Computed values

1. CaAl2O4 (Fd-3m): r²SCAN volume 10.8 Å³ per atom [experimental value: CaAl2O4 (P21/c): volume = 12.73 Å³/atom (diffraction)]
2. Pt3Se4 (platinum selenide) (R-3m): r2SCAN+D4 shear modulus 34 GPa, Young's modulus 87 GPa
3. Nb3C2N (P-3m1): r²SCAN net moment 0.00 μB per atom
4. LiCrV2S4 (P3m1): r²SCAN bulk modulus 72 GPa
5. Mg6TaO8 (Cmme): r²SCAN energy of formation -2.91 eV per atom
6. CsAgTe (C2/m): r2SCAN+rVV10 density 5.41 g/cm³, energy above competing phases 18 meV/atom, cohesive energy 2.89 eV/atom
7. LiLuMg18Se16S4 (P4/mmm), (201) surface: r2SCAN+rVV10 surface energy 0.61 J/m²
8. Pt2SnO6 (platinum tin oxide) (P21/c): HSE lattice thermal conductivity along a at 300 K by the Boltzmann equation in HSE06 16.52 W/(m K), lattice thermal conductivity along b at 300 K by the Boltzmann equation in HSE06 12.05 W/(m K), lattice thermal conductivity along c at 300 K by the Boltzmann equation in HSE06 16.01 W/(m K), free path beyond which half of the heat is carried at 300 K by the Boltzmann equation in HSE06 66.3 nm, mean lattice thermal conductivity with one isotope of each element at 300 K by the Boltzmann equation in HSE06 15.02 W/(m K), share of the heat-carrying phonons' scattering that is by four-phonon collisions at 300 K by the Boltzmann equation in HSE06 10.7 %
9. wurtzite-derived BeSiN2(110) surface: r²SCAN ionization potential 5.49 eV
10. CrVO2(OH)2(011) surface (Pmn21): r2SCAN+rVV10 (remark: may be polar) surface energy 1.43 J/m²
11. CuMg2Se6 (copper magnesium selenide) (Pnnm): r2SCAN+rVV10 (remark: the magnetic order is undecided) largest atomic moment 0.15 μB, magnetisation 0.03 T, size of the spin polarisation at Fermi level 22 %, lead of parallel spins over the best other order 0.0 meV per magnetic atom
12. Cs2CrH5 (P4/mmm): HSE calculated least direct gap 3.62 eV
13. Sr3Mg2CdZn3Sb6 (Pnma): r²SCAN shear modulus 15 GPa, Young's modulus 40 GPa
14. Y2Ge3 (yttrium germanide) (Immm): r²SCAN volume 21.8 Å³ per atom
15. KCdAs (potassium cadmium arsenide) (P63/mmc): r2SCAN+rVV10 volume 28.9 Å³ per atom
16. NaAlTe3 (Pnma): r2SCAN+rVV10 density 4.42 g/cm³, energy above competing phases 12 meV/atom, cohesive energy 3.13 eV/atom